DFT results

SCAN gives Hf3Zr2SnO2 (C2) (remark: doubtful: it includes the strain energy of another functional's geometry) a formation energy referenced to the P321 phases of Hf3Zr3O2 and Hf3Sn3O2 of -10.51 meV per atom.

SevenNet-0 (machine-learned potential) predicts that Li3Ga2AlS5O (Cm) has a B0 of 55 GPa.

r²SCAN predicts that In6AsSb5 (Cm) has a mean atomic volume of 34.1 Å^3/atom.

PET-MAD-S 1.6+D3(BJ) (machine-learned potential) predicts that ordered MoS1.25Te0.5Se0.25 (Pm) has a B0 of 44 GPa.

PBE0 predicts that ordered Ta0.5Nb0.5VO5 (Pm) has a theoretical bandgap of 3.46 eV.

GGA-PBEsol predicts that rutile-type iridium(IV) oxide (001) (7.9 Å thick film) has an electron work function of 5.06 eV.

GGA-PBEsol predicts that a two-dimensional structure of niobium(IV) sulfide (remark: doubtful) has an electronic density of states near the Fermi level (within about 0.4 eV) of 0.664 states/eV per atom.

vdW-DF gives lithium orthothiogermanate (Cmcm) a mean atomic volume of 20.1 Å^3/atom. In experiments on Li4GeS4 (Pnma), the volume is 18.59 Å³/atom (diffraction).